Calculated properties

Task: estimate the LDA result for LaIn2BiTe4 (space group P2/m) (+1.2% biaxial strain in the (001) plane).
Answer: calculated band gap 0.0 eV

Q: What does HSE06+D3 give for Al2S2ClBr (space group Cm) (+2.4% biaxial strain in the (010) plane, other dimensions held)?
A: The calculated band gap is 4.4 eV.

As measured, Li2TiTeO6 (Pnn2) has a band gap of 3.67 eV.
Task: estimate the HSE06 result for Li2TiTeO6 (space group Fm-3m).
Answer: calculated band gap 3.8 eV

Task: estimate the HSE06 result for LaRuIn5 (space group P4/mmm).
Answer: calculated band gap 0.0 eV

Q: What does AM05 give for Sn2SeS (space group I41/amd)?
A: The calculated band gap is 0.0 eV.

Measurements on unstrained Al2O3 (phase not stated) find a band gap of 9.1 eV (single crystal, from linear temperature dependence to 0 K, VUV reflectance).
Task: estimate the r2SCAN result for alumina (space group R3m) (+3% isotropic strain within the (0001) plane).
Answer: calculated band gap 4.5 eV

Q: What does N12 give for Zn2SnTe4 (space group I-4)?
A: The calculated band gap is 0.4 eV.

Q: What does HSE06 give for In3Te (space group R-3m)?
A: The calculated band gap is 0.0 eV.

Task: estimate the PBEsol result for LaInAlGe2 (space group P3m1).
Answer: calculated band gap 0.0 eV

Q: What does HLE16 give for YC3O6H3 (space group R3m)?
A: The calculated band gap is 4.9 eV.

Q: What does evGW@r2SCAN give for Na2ZrCl6 (space group I4/m)?
A: The calculated band gap is 7.5 eV.

Q: What does r2SCAN give for SiGe3 (space group R3m) (+1.5% biaxial strain in the (0001) plane)?
A: The calculated band gap is 0.4 eV.